We ran a learned potential, quasi-harmonic to first order, on a structure that the potential relaxed and DFT didn't on monoclinic ScTi$_4$Se$_8$ (scandium titanium selenide) (C2, #5) and found that its mean linear thermal expansion at 300 K by a learned potential is 13.1 10⁻⁶/K, its mean linear thermal expansion from 300 to 1000 K by a learned potential is 13.7 10⁻⁶/K, its mean Grüneisen parameter at 300 K by a learned potential is 1.246, its thermal pressure coefficient at 300 K by a learned potential is 2.29 MPa/K, its thermal expansion along a at 300 K by a learned potential is 13.5 10⁻⁶/K and its thermal expansion along b at 300 K by a learned potential is 13.5 10⁻⁶/K. We ran a learned potential, quasi-harmonic to first order, on a structure that the potential relaxed and DFT didn't on LaZn9Al2 (I41/amd) and found that its mean linear thermal expansion at 300 K by a learned potential is 20.6 10⁻⁶/K, its mean Grüneisen parameter at 300 K by a learned potential is 2.02, its thermal pressure coefficient at 300 K by a learned potential is 4.80 MPa/K, its thermal expansion along a at 300 K by a learned potential is 21.0 10⁻⁶/K, its thermal expansion along b at 300 K by a learned potential is 21.0 10⁻⁶/K and its thermal expansion along c at 300 K by a learned potential is 19.8 10⁻⁶/K. We ran a learned potential, quasi-harmonic to first order, on a structure that the potential relaxed and DFT didn't on GaTi4N3 (P63/mmc) and found that its mean linear thermal expansion at 300 K by a learned potential is 6.9 10⁻⁶/K, its mean linear thermal expansion from 300 to 1000 K by a learned potential is 8.3 10⁻⁶/K, its mean Grüneisen parameter at 300 K by a learned potential is 1.55, its thermal pressure coefficient at 300 K by a learned potential is 4.35 MPa/K, its thermal expansion along a at 300 K by a learned potential is 6.9 10⁻⁶/K and its thermal expansion along b at 300 K by a learned potential is 6.9 10⁻⁶/K. We ran a learned potential, quasi-harmonic to first order, on a structure that the potential relaxed and DFT didn't on orthorhombic SnO$_2$ (tin oxide) (Pbcn, #60) and found that its mean linear thermal expansion at 300 K by a learned potential is 3.6 10⁻⁶/K, its mean linear thermal expansion from 300 to 1000 K by a learned potential is 4.9 10⁻⁶/K, its mean Grüneisen parameter at 300 K by a learned potential is 0.87, its thermal pressure coefficient at 300 K by a learned potential is 2.26 MPa/K, its thermal expansion along a at 300 K by a learned potential is 5.5 10⁻⁶/K and its thermal expansion along b at 300 K by a learned potential is 3.0 10⁻⁶/K. Measurements on SnO2 (phase not stated) find a linear thermal expansion coefficient of 4 10⁻⁶/K (approximate, below 300 C). Measurements on SnO2 (rutile, P42/mnm) find a Grüneisen parameter of 0.892 (298 K, thermodynamic, from measured expansion, bulk modulus and heat capacity) and a linear thermal expansion coefficient of 4 10⁻⁶/K (in the basal plane). When orthorhombic Cu$_2$NiO$_3$ (copper nickel oxide) (Pmmn, #59) is calculated with a learned potential, quasi-harmonic to first order, on a structure that the potential relaxed and DFT didn't, the mean linear thermal expansion at 300 K by a learned potential is 9.3 10⁻⁶/K, the mean linear thermal expansion from 300 to 1000 K by a learned potential is 10.5 10⁻⁶/K, the mean Grüneisen parameter at 300 K by a learned potential is 0.96, the thermal pressure coefficient at 300 K by a learned potential is 3.28 MPa/K, the thermal expansion along a at 300 K by a learned potential is 4.9 10⁻⁶/K and the thermal expansion along b at 300 K by a learned potential is 9.6 10⁻⁶/K. When Ti3SiO (Cmcm) is calculated with a learned potential, quasi-harmonic to first order, on a structure that the potential relaxed and DFT didn't, the mean linear thermal expansion at 300 K by a learned potential is 8.1 10⁻⁶/K, the mean linear thermal expansion from 300 to 1000 K by a learned potential is 9.4 10⁻⁶/K, the mean Grüneisen parameter at 300 K by a learned potential is 1.61, the thermal pressure coefficient at 300 K by a learned potential is 4.24 MPa/K, the thermal expansion along a at 300 K by a learned potential is 8.6 10⁻⁶/K and the thermal expansion along b at 300 K by a learned potential is 8.8 10⁻⁶/K. We ran a learned potential, quasi-harmonic to first order, on a structure that the potential relaxed and DFT didn't on triclinic NaAlSi$_3$O$_8$ (P$\bar{1}$, #2) and found that its mean linear thermal expansion at 300 K by a learned potential is 7.96 10⁻⁶/K, its mean linear thermal expansion from 300 to 1000 K by a learned potential is 9.5 10⁻⁶/K, its mean Grüneisen parameter at 300 K by a learned potential is 0.67 and its thermal pressure coefficient at 300 K by a learned potential is 1.38 MPa/K. In the lab, it shows a linear thermal expansion coefficient of 9.63 10⁻⁶/K (295 K). When Nowotny–Juza LiZnAs is calculated with a learned potential, quasi-harmonic to first order, on a structure that the potential relaxed and DFT didn't, the mean linear thermal expansion at 300 K by a learned potential is 15.7 10⁻⁶/K, the mean linear thermal expansion from 300 to 1000 K by a learned potential is 16.9 10⁻⁶/K, the mean Grüneisen parameter at 300 K by a learned potential is 1.32, the thermal pressure coefficient at 300 K by a learned potential is 2.87 MPa/K, the thermal expansion along a at 300 K by a learned potential is 15.7 10⁻⁶/K and the thermal expansion along b at 300 K by a learned potential is 15.7 10⁻⁶/K. When Al2O3 (R-3c) is calculated with a learned potential, quasi-harmonic to first order, on a structure that the potential relaxed and DFT didn't, the mean linear thermal expansion at 300 K by a learned potential is 5.3 10⁻⁶/K, the mean linear thermal expansion from 300 to 1000 K by a learned potential is 7.3 10⁻⁶/K, the mean Grüneisen parameter at 300 K by a learned potential is 1.32, the thermal pressure coefficient at 300 K by a learned potential is 4.04 MPa/K, the thermal expansion along a at 300 K by a learned potential is 5.0 10⁻⁶/K and the thermal expansion along b at 300 K by a learned potential is 5.0 10⁻⁶/K. As measured, Al2O3 (R-3c) has a linear thermal expansion coefficient of 8.3 10⁻⁶/K (α, 298 to 1273 K), a Grüneisen parameter of 1.34 (300 K, from measured expansion) and a linear thermal expansion coefficient of 7.8 10⁻⁶/K (hexagonal, single crystal, in the basal plane). We ran a learned potential, quasi-harmonic to first order, on a structure that the potential relaxed and DFT didn't on Cu2Sb-type MnAlGe (P4/nmm, #129) and found that its mean linear thermal expansion at 300 K by a learned potential is 11.5 10⁻⁶/K, its mean linear thermal expansion from 300 to 1000 K by a learned potential is 12.3 10⁻⁶/K, its mean Grüneisen parameter at 300 K by a learned potential is 1.51, its thermal pressure coefficient at 300 K by a learned potential is 3.80 MPa/K, its thermal expansion along a at 300 K by a learned potential is 12.3 10⁻⁶/K and its thermal expansion along b at 300 K by a learned potential is 12.3 10⁻⁶/K. When LiEr4Ge4 (Pnma) is calculated with a learned potential, quasi-harmonic to first order, on a structure that the potential relaxed and DFT didn't, the mean linear thermal expansion at 300 K by a learned potential is 11.3 10⁻⁶/K, the mean linear thermal expansion from 300 to 1000 K by a learned potential is 11.7 10⁻⁶/K, the mean Grüneisen parameter at 300 K by a learned potential is 1.43, the thermal pressure coefficient at 300 K by a learned potential is 2.60 MPa/K, the thermal expansion along a at 300 K by a learned potential is 12.6 10⁻⁶/K and the thermal expansion along b at 300 K by a learned potential is 11.9 10⁻⁶/K. When orthorhombic TiGeO$_4$ (Cmmm, #65) is calculated with a learned potential, quasi-harmonic to first order, on a structure that the potential relaxed and DFT didn't, the mean linear thermal expansion at 300 K by a learned potential is 6.3 10⁻⁶/K, the mean linear thermal expansion from 300 to 1000 K by a learned potential is 7.8 10⁻⁶/K, the mean Grüneisen parameter at 300 K by a learned potential is 1.50, the thermal pressure coefficient at 300 K by a learned potential is 4.48 MPa/K, the thermal expansion along a at 300 K by a learned potential is 9.1 10⁻⁶/K and the thermal expansion along b at 300 K by a learned potential is 5.1 10⁻⁶/K.